Calculated properties

When SrS (Fm-3m) is measured, the zone-centre TO phonon is 194 cm⁻¹ (NaCl type). When rock-salt SrS [Fm-3m] is calculated with vdW-DF-cx, the TO phonon at Γ is 189 cm⁻¹. Experimentally, VPt3 (I4/mmm) has a volume of 14.58 Å³/atom (diffraction). When TiAl3-type VPt3 is calculated with GGA-PBE, the volume is 15.0 Å³ per atom. Experiment gives InPS4 (I-4) a volume of 23.87 Å³/atom (diffraction). When InPS4 [I-4] is calculated with optB86b-vdW, the volume is 24.1 Å³ per atom. Experiment gives RbCuZrS3 (Cmcm) a = 3.76 Å (single crystal, 293 K, single-crystal X-ray diffraction, on the paper's own axes). When RbCuZrS3 [Cmcm] is calculated with revPBE, the lattice constant a is 3.816 Å, the lattice constant b is 15.293 Å and the lattice constant c is 9.925 Å.